Simulation summary

Q: What does HSE06 hybrid DFT give for In1 La1 S2 (space group R3̄m) (ε_biax = +3% in the (0001) plane)?
A: The theoretical smallest direct gap is 2.478 eV, the directionally averaged hole effective mass (harmonic mean) is 0.346 m₀, the energy difference ΔE with respect to the unstrained lattice is 12.45 meV per atom and the ⟨σ∥⟩ (tension positive) is 2.203 GPa.

Task: estimate the M08-SO result for In3Al2P5 (space group R3m).
Answer: theoretical smallest direct gap 3.931 eV and median photon energy hν for optical transitions 6.971 eV
In experiments on In3Al2P5 (alloy, P63mc), the band gap is 2.23 eV (nanostructure, 300 K, photoluminescence).

Q: What does DD-RSH-CAM give for Cl4 Cs2 O2 U1 (space group C2/m) (ε_biax = +1.5% in the (001) plane)?
A: The theoretical smallest direct gap is 7.112 eV.

Q: What does DFT-LDA give for ZnAlNO (space group Pmc21)?
A: The theoretical smallest direct gap is 2.375 eV.